Formula, Symmetry, Case, Theory, Result, lab value
Mo2Be17, "P6_3/mmc, no. 194", -, DFT (r2SCAN), B0 150 GPa, -
MgZnBi, "P-3m1, no. 164", -, r2SCAN+rVV10, shear elastic modulus 14 GPa; modulus of elasticity in tension 37 GPa, -
Cu2HgSiTe2S2, "C2, no. 5", -, hybrid DFT (HSE06), calculated smallest direct gap 1.01 eV; calculated electronic band gap Eg with SOC included 0.95 eV, -
YMgAuO3, "Cm, no. 8", -, DFT (r2SCAN), E_form -2.54 eV atom⁻¹, -
V2SnC MAX phase, P63/mmc, -, DFT-PBEsol, E_form -0.42 eV atom⁻¹, -
Nb3C, "Pnma, no. 62", -, DFT (r2SCAN), density ρ 8.28 g/cm^3; energy relative to competing phases 258 meV/atom; cohesion energy 6.91 eV atom⁻¹; N(EF) 0.61 per eV per atom, -
(100) Na4Li7Cu3SiTe9 surface, "C222_1, no. 20", -, DFT (r2SCAN), specific surface energy 0.22 J m⁻², -
Ba2Sb2Te5, P21/c, -, DFT (r2SCAN), magnetization M 0.00 μB/atom, -
Ba2YNbO6, "Fm-3m, no. 225", -, DFT (r2SCAN), shear elastic modulus 85 GPa; modulus of elasticity in tension 214 GPa, Young's modulus = 217 GPa (nanoindentation)
Cs4Ag2Ca2F11, P4mm, -, hybrid DFT (HSE06), atomic volume 20.2 Å^3/atom, -
TcMn2B, I-4, -, DFT (r2SCAN), max. atomic moment 2.80 μB; magnetic polarization J 0.01 T; absolute spin polarisation at the Fermi level 28 %; energy change from FM to the most stable non-FM ordering -93 meV per magnetic atom, -
FeB, "Cmcm, no. 63", "double counting: fixed, bands: r2scan, kelvin: 600", r2SCAN+DMFT at 600 K with a fixed double counting, magnetic-ion share of the DMFT DOS at the gap edge where that share is smaller (0 if gapless or if a wide band sets the gap) 0.00 %, -
Al2BiAs, "I-42d, no. 122", -, hybrid DFT (HSE06), calculated band-gap energy 1.40 eV, -
ZrTiGe2N5, "P3m1, no. 156", -, DFT (r2SCAN), E_form -0.89 eV atom⁻¹, -
Si3S7, "P-3m1, no. 164", -, r2SCAN+rVV10, density ρ 1.75 g/cm^3; energy relative to competing phases 91 meV/atom; cohesion energy 4.19 eV atom⁻¹, -
HfIrAl, "Pnma, no. 62", -, DFT (r2SCAN), density ρ 12.98 g/cm^3; energy relative to competing phases -61 meV/atom; cohesion energy 6.74 eV atom⁻¹; N(EF) 0.44 per eV per atom, -
Ga2N, "P3m1, no. 156", -, DFT (r2SCAN), atomic volume 13.6 Å^3/atom, -
Sr3SiO5, "P4/ncc, no. 130", -, DFT (r2SCAN), E_form -3.22 eV atom⁻¹, -
Li2Hf2NbN5, "Cmcm, no. 63", spin-restricted, DFT (r2SCAN), density ρ 7.93 g/cm^3; cohesion energy 6.09 eV atom⁻¹, -
RbBaAs, "F-43m, no. 216", -, DFT (r2SCAN), calculated band-gap energy 1.14 eV, -
W3MnCo4B4, Pm, -, DFT (r2SCAN), atomic volume 9.9 Å^3/atom, -
ZnGaAlAs2S, "Pmn2_1, no. 31", -, hybrid DFT (HSE06), calculated band-gap energy 1.91 eV, -
Ti3Co2GeC3, "P4/mmm, no. 123", -, DFT (r2SCAN), atomic volume 10.8 Å^3/atom, -
Ga2Ge7, P-3m1, -, DFT (r2SCAN), E_form 0.02 eV atom⁻¹, -